{"compound": "CdMg5Te6", "space_group": "P3m1, #156", "method": "DFT (PBEsol)", "calculated band gap [eV]": 1.67}
{"compound": "NiCu4Al2", "space_group": "R-3m, #166", "method": "DFT (PBEsol)", "formation energy [eV per atom]": -0.13}
{"compound": "AgSnSb", "space_group": "P3m1, #156", "method": "r2SCAN meta-GGA", "formation energy [eV per atom]": 0.14}
{"compound": "Ta4AuC2Sb", "space_group": "P-6m2, #187", "method": "PET-MAD-S 1.6 (machine-learned potential)", "shear modulus (Hill average) [GPa]": 64.46, "Young's modulus (Hill average) [GPa]": 173.8, "elastic constant C11 [GPa]": 269.4, "elastic constant C12 [GPa]": 128.9, "elastic constant C13 [GPa]": 156.1, "elastic constant C33 [GPa]": 304.0}
{"compound": "BaBe2CdB2O6F2", "space_group": "P-3, #147", "method": "DFT (PBEsol)", "remark": "doubtful", "hole mass (harmonic mean over directions) [m_e]": 1.913}
{"compound": "LaGdNi4Ga2", "space_group": "P-6m2", "method": "HSE06 hybrid DFT", "density of states within about 0.2 eV of the Fermi level [states/eV per atom]": 0.479, "spin polarisation near the Fermi level [%]": -0.53, "largest spin moment on one atom [μB]": 7.077}
{"compound": "η-AuSn4", "space_group": "Ccce, #68", "system": "+1.5% shear, axes [010] and [001]", "method": "r2SCAN meta-GGA", "mean distance to the nearest neighbour [Å]": 2.892, "shortest distance from Sn to its first shell of neighbours [Å]": 2.892, "longest distance from Sn to its first shell of neighbours [Å]": 3.069}
{"compound": "MnCoSi", "space_group": "I4mm", "method": "LDA (VWN)", "density of states within about 0.2 eV of the Fermi level [states/eV per atom]": 0.669, "mean Fermi velocity [10⁵ m/s]": 2.636, "spin polarisation near the Fermi level [%]": 67.62, "largest spin moment on one atom [μB]": 1.734, "observed": "MnCoSi (Pnma): ordered moment 2.6 μB (for Mn, 4.2 K, neutron diffraction)"}
{"compound": "BaLaCuS2Se", "space_group": "Cmcm, #63", "method": "DFT (PBEsol)", "volume [Å³ per atom]": 25.6}
{"compound": "ilmenite cadmium metastannate", "system": "+2.4% axial strain along [1-100] at fixed cross-section", "method": "DFT (PBEsol)", "calculated band gap [eV]": 0.92, "observed": "unstrained CdSnO3 (ilmenite, R-3): band gap 3.07 eV"}
{"compound": "Ru2NiAl4", "space_group": "R-3m, #166", "method": "r2SCAN meta-GGA", "volume [Å³ per atom]": 14.2}
{"compound": "tin(IV) fluoride (SnF4)", "space_group": "C2/c, #15", "system": "external pressure of 3 GPa", "method": "mBJ", "electron effective mass [electron masses]": 0.70}
{"compound": "TlKS", "space_group": "Pnma, #62", "method": "PET-OMat-S+D3(BJ) (machine-learned potential)", "remark": "without LO-TO splitting", "highest zone-center phonon [cm⁻¹]": 223}
{"compound": "Ti2Ru8Zn3InGa2", "space_group": "I4/mmm, #139", "method": "mBEEF", "density of states within about 0.4 eV of the Fermi level [states/eV per atom]": 0.977}
{"compound": "Zn5CuSiO8", "space_group": "Immm, #71", "method": "DFT (PBEsol)", "calculated band gap [eV]": 0.00}
{"compound": "MnRuBr6", "space_group": "C2/m", "system": "-2.4% biaxial strain in the (010) plane, other dimensions held", "method": "HSE06 hybrid DFT", "largest spin moment on one atom [μB]": 4.501}
{"compound": "Ca3IrO6", "space_group": "Fm-3m, #225", "method": "MACE-MPA-0 (machine-learned potential)", "volume [Å³ per atom]": 13.9}
{"compound": "Cd3LaZr2", "space_group": "P4/mmm", "method": "rVV10", "density of states within about 0.2 eV of the Fermi level [states/eV per atom]": 1.074}
{"compound": "chromium(III) telluride (Cr2Te3)", "space_group": "R-3, #148", "method": "DFT (PBEsol)", "lowest optical phonon at the zone centre (negative if imaginary) [cm⁻¹]": 83.10}
{"compound": "AgCd2AlSe4", "space_group": "Cm, #8", "method": "PBEsol+D3", "calculated band gap [eV]": 0.40}
{"compound": "PbB2HfO6", "space_group": "R-3, #148", "method": "MACE-MPA-0 (machine-learned potential)", "formation energy [eV per atom]": -2.73}
{"compound": "Ta4Mn", "space_group": "I4/m, #87", "method": "optB86b-vdW", "density of states within about 0.2 eV of the Fermi level [states/eV per atom]": 0.848}
{"compound": "WTiSi2C4", "space_group": "P3m1, #156", "system": "P3m1 ordered phase, 20% dissimilar pairs", "method": "WC", "remark": "doubtful: the average over energy may be far from the value at the Fermi level itself, and can even change the other way", "density of states within about 0.4 eV of the Fermi level [states/eV per atom]": 0.282}
{"compound": "HfPdCoGa", "space_group": "F-43m, #216", "method": "DFT (PBEsol)", "bulk modulus [GPa]": 179}
{"compound": "ordered Zr0.5Ti2.5S4", "space_group": "Cmmm, #65", "system": "[001] axis strained uniaxially by +1.5%", "method": "MACE-MPA-0 (machine-learned potential)", "energy relative to the unstrained cell [meV/atom]": 1.095, "uniaxial stress, positive in tension [GPa]": 1.382}
{"compound": "MgNa2SnTe4", "space_group": "I-4, #82", "method": "DSH", "calculated smallest direct gap [eV]": 2.685}
{"compound": "C2N2Se3", "space_group": "Pnma", "system": "at 3 GPa", "method": "rVV10", "calculated smallest direct gap [eV]": 1.569}
{"compound": "PtMn", "space_group": "P4/mmm", "method": "MS-PBEl", "magnetic moment [μB per atom]": 0.00}
{"compound": "Zr4C3P", "space_group": "R-3m, #166", "method": "HSE06 hybrid DFT", "calculated band gap [eV]": 0.00}
{"compound": "CsMgAlP2", "space_group": "C2/m, #12", "method": "r2SCAN meta-GGA", "remark": "doubtful", "hole mass (harmonic mean over directions) [m_e]": 1.332}
{"compound": "MgAu4As2", "space_group": "P4_2/mnm, #136", "method": "r²SCAN-L", "density of states within about 0.4 eV of the Fermi level [states/eV per atom]": 0.208}
{"compound": "Ba3Bi2N7", "space_group": "I4/mmm, #139", "method": "MACE-MPA-0 (machine-learned potential)", "lowest optical phonon at the zone centre (negative if imaginary) [cm⁻¹]": -115.2}